Calculated properties

* Na2Li2CaBi2 (R-3m), (11-20) surface, 4.9 Å film: HSE12 theoretical smallest direct gap 0.953 eV
* zirconium aluminum niobium carbide ZrAlNb2C3 (Cm, No. 8): PBEsol density of states within about 0.4 eV of the Fermi level 0.364 states/eV per atom, shear modulus (Hill average) 108.2 GPa, Young's modulus (Hill average) 273.8 GPa, highest zone-centre vibration of the computed cell 687.2 cm⁻¹, energy of mixing from Zr2Nb2C3 and Al2Nb2C3 in the C2/m structure 41.94 meV/atom, Poisson's ratio (Hill average) 0.266
* VTe2H (R3m, No. 160), two-dimensional structure, 3 ML: PET-OMat-S+D3(BJ) (machine-learned potential) cleavage energy 0.6 J/m2
* Rb2VF2Cl4 (C2/m), (110) surface, 22.4 Å film: HSE06 theoretical band gap 3.1 eV
* spodumene (LiAlSi2O6): HSE06 volume 10 Å³/atom [observed: volume 9.73 Å³/atom (297 K, diffraction)]
* SnAsSe3 (P63mc), sheet, 3 layers: rev-vdW-DF2 work function 5.3 eV
* ScCu2InO4 (R-3m), neutral O interstitial, 32-atom cell: PBEsol (remark: doubtful: the moment doesn't fit the electron count, so bands are partly filled on this k-mesh) net spin moment of the cell 0.876 μB, largest spin moment on one atom 0.175 μB
* PtNi2Sn4 (R-3m), (0001) surface, 8.9 Å film: r2SCAN density of states within about 0.2 eV of the Fermi level 0.507 states/eV per atom
* Cd5Zn2S4Se3 (R3m, No. 160), neutral missing Se atom (site 2 of 3), simulation box of 42 atoms: HSE06 theoretical widest gap near the Fermi level 1.480 eV, theoretical gap between filled and empty levels 1.480 eV
* MoRuGe (P-6m2): MACE-MPA-0 (machine-learned potential) lowest optical phonon at the zone centre (negative if imaginary) 58.66 cm⁻¹
* HfZrCuSi4, (001) film, about 7 Å thick (on the ordered crystal's own axes), with Ag for the outermost Cu: r2SCAN work function 4.3 eV
* ZrPdHg2 (P4/mmm): MACE-MPA-0 (machine-learned potential) (remark: doubtful: it relaxed to a cell whose proportions differ from the given one's by over 8%) bulk modulus 95 GPa
* Rh3Co7 intermetallic (Cm, No. 8), Pt atom occupying a Rh lattice site (next to 10 Co and 2 Rh), sublattice concentration 1/9: BEEF-vdW density of states within about 0.4 eV of the Fermi level 1.085 states/eV per atom, spin polarisation near the Fermi level -37.10 %, net spin moment of the cell 42.28 μB, largest spin moment on one atom 1.834 μB
* CuSiO3 (Pmma, No. 51), Pt atom occupying a Cu lattice site, sublattice concentration 1/6: PBEsol+DMFT (remark: not the ground state) largest lasting moment of a d shell in the paramagnet 0.869 μB, largest instantaneous moment of a d shell 0.941 μB
* Y2FeAl2Ga4 intermetallic (I4/mmm, No. 139): PBEsol+DMFT largest lasting moment of a d shell in the paramagnet 1.016 μB, largest instantaneous moment of a d shell 1.877 μB, mass enhancement of the quasiparticles 1.783
* RuFe2Ga (F-43m), neutral Ru-on-Fe antisite (next to 4 Fe and 4 Ru), 32-atom cell, from the pure elements: PET-OMat-S (machine-learned potential) formation energy 0.8 eV
* Ti3Au2In intermetallic (P4/mmm, No. 123), neutral Ti antisite on the In site, relative to the pure elements, supercell of 24 atoms: AM05 (remark: doubtful: it includes the strain energy of another functional's geometry) formation energy 0.6 eV
* As7P (P1, No. 1): rVV10 volume 24 Å³/atom
* barium palladium nitride BaPdN (P4_2/mmc, No. 131), C atom occupying a N lattice site, sublattice concentration 1/8: PBEsol density of states within about 0.4 eV of the Fermi level 0.395 states/eV per atom
* silver manganese tin sulfide Ag2MnSnS4 (I-4, No. 82): PBEsol+DMFT largest lasting moment of a d shell in the paramagnet 4.753 μB, largest instantaneous moment of a d shell 4.780 μB
* Zr3PtNi2Zn3 (P-62m): PBEsol volume 16 Å³/atom
* TaNbNi intermetallic (Fddd, No. 70), (010) facet, 4.2 Å thick film: PBEsol surface energy 2.7 J/m2
* Ag7In3 intermetallic (C2/m, No. 12), (110) facet, 8.1 Å thick film: HSE06 theoretical band gap 0.0 eV
* magnesium cadmium tin selenide MgCd2Sn2Se5 (Cm, No. 8), neutral missing Sn atom (site 2 of 2), simulation box of 30 atoms: r2SCAN mean outward shift of the defect site's first shell of neighbours 0.086 Å, largest shift of a host atom 0.165 Å